Crystal  Space group  Case  experimental value  Theory  Remark  Formation enthalpy [eV atom⁻¹]
trigonal Li2F  P-3m1, #164  -  -  DFT-PBEsol  -  -1.96
rhombohedral Hf2Zr2C3N  R-3m, #166  -  -  DFT (LDA)  doubtful: it includes the strain energy of another functional's geometry  -1.41
rhombohedral SnZnSe2  R3m, #160  atomically thin sheet, 1 ML  -  PET-OMAD-S (machine-learned potential)  doubtful: it includes the strain energy of another functional's geometry  -0.38
orthorhombic CuSiO3  Pmma, #51  atomically thin sheet, 1 ML  -  PBE+D3(BJ)  not the ground state  -1.72
monoclinic Bi2SbAsSeTe5  Pm, #6  -  -  PBE+D3(BJ)  -  -0.16
Al3PN2  Cmc21  -  -  PBE+D3(BJ)  doubtful: it includes the strain energy of another functional's geometry  -1.07
Ge3Sn3N8  P-6  -  -  DFT-PBEsol  doubtful  0.08
monoclinic Sc2BiSbSe4Te2  Cm, #8  -  -  LAK  doubtful: it includes the strain energy of another functional's geometry  -0.93
monoclinic Cd2Sn2AsP3  C2, #5  -  -  PET-OMat-S (machine-learned potential)  -  -0.11
monoclinic IrTe2  C2/m, #12  -  -  optB88-vdW  -  -0.09
Si2Se3S  C2  -  -  DFT-PBE  -  -0.47
orthorhombic Li2Si2O5  Ccc2, #37  -  formation enthalpy -2560 kJ/mol (powder, 298.15 K, hydrofluoric acid solution calorimetry)  WC  doubtful: it includes the strain energy of another functional's geometry  -2.59
Sb2TaNbS8  -  atomically thin sheet  -  PET-MAD-S 1.6 (machine-learned potential)  -  -0.72
zinc-blende TlBi  -  -  -  DFT-PBE  -  0.19
orthorhombic RhCuF8  Imm2, #44  -  -  SevenNet-l3i5 (machine-learned potential)  -  -1.32
orthorhombic Pd2Ga  Pnma, #62  -  formation enthalpy -193 kJ/mol, or -0.667 eV per atom (give or take 0.021, by high-temperature direct synthesis calorimetry)  DFT-PBEsol  -  -0.67